| Formula | Space group | System | Functional | Remark | Result | experiment |
|---|---|---|---|---|---|---|
| Ni3Sn2Sb2(001) slab | C2/m, monoclinic | slab thickness = 15.1 Å | DFT (LDA) | - | work function 4.43 eV | - |
| TiSnGe4Si2O16 | Pmm2, orthorhombic | - | DFT-HSE06 | doubtful: it includes the strain energy of another functional's geometry | ΔH_mix relative to SnGe2SiO8 (Pmmn) and TiGe2SiO8 (Pmmn) 2.677 meV atom⁻¹ | - |
| spinel magnesium gallium oxide | Fd-3m, cubic | - | DFT-PBEsol | - | formation enthalpy -2.25 eV atom⁻¹ | - |
| CSi3(11-20) slab | R3m, rhombohedral | slab thickness = 6.7 Å | DFT-PBEsol | - | DOS within ~0.2 eV of EF 0.339 states/eV per atom | - |
| Ge4SSe2Te | Pm, monoclinic | substitutional As impurity at the Se site (As_{Se}) (site 1 of 2), substitution level 1/8 | DFT (LDA) | doubtful: it includes the strain energy of another functional's geometry | ΔE_sub 0.99 eV | - |
| Fe3Co4Ni5 | Pmmm, orthorhombic | - | PET-OMat-S (machine-learned potential) | - | VRH shear modulus G 88.30 GPa; isotropic Young's modulus in the Voigt–Reuss–Hill (VRH) scheme 228.1 GPa; polycrystalline Poisson's ratio ν (Hill average) 0.291 | - |
| PbSn4SeTe4(100) slab | I4mm, tetragonal | slab thickness = 9.0 Å | DFT-PBE | - | E_vac − E_VBM 4.58 eV | - |
| CuPt-ordered Ga2AsSb(11-20) slab | - | slab thickness = 10.4 Å | r2SCAN+SOC | - | CBM depth below vacuum 4.16 eV | - |
| WMoSe4 | Pmmn | sheet, 1 layer | rev-vdW-DF2 | - | nearest-neighbor distance averaged over all atoms 2.538 Å; thickness d from the bottommost to the topmost atom 3.356 Å; lattice constant a 3.300 Å; length of lattice vector b 5.716 Å | - |
| HfZrSe4 | C2/m | sheet, 1 layer | PBE+D3(BJ) | doubtful | me* 0.30 m_0 | - |
| titanium orthosilicate | Cmmm, orthorhombic | - | DFT-PBE | - | mean atomic volume 9.4 Å³/atom | - |
| Sn2Si7C | P1, triclinic | neutral C on the Sn site (C_{Sn}) (site 1 of 2), 30 atoms per supercell, pure elements as reference | RPBE | doubtful: it includes the strain energy of another functional's geometry | formation energy -0.01 eV | - |
| SnGe3(11-20) slab | R3m, rhombohedral | H-passivated thin film, t = 8.5 Å | revPBE+D3(BJ) | - | calculated Eg (direct) 0.746 eV | - |
| strontium titanium trioxide | R3m, rhombohedral | - | rigid-ion Morse (force field) | doubtful: this method may have relaxed the cell to another structure than the given one | mean atomic volume 12.1 Å³/atom | SrTiO3 (Pm-3m): volume 11.91 Å³/atom (diffraction) |
| defect stannite zinc indium selenide | - | - | DFT-PBE | - | lattice constant a 5.859 Å; cell length c 11.54 Å; ρ_calc 5.119 g/cm³; nearest-neighbor distance averaged over all atoms 2.536 Å; closest atom–atom distance 2.498 Å | a = 5.71, c = 11.449 Å (defect zincblende, MgIn2Te4 type); ZnIn2Se4 (defect chalcopyrite, I-4): density 5.44 g/cm³ |
| FeCo2Pt(110) slab | Pmmm, orthorhombic | slab thickness = 4.2 Å | DFT-PBEsol | - | magnetic moment 1.67 Bohr magnetons per atom | - |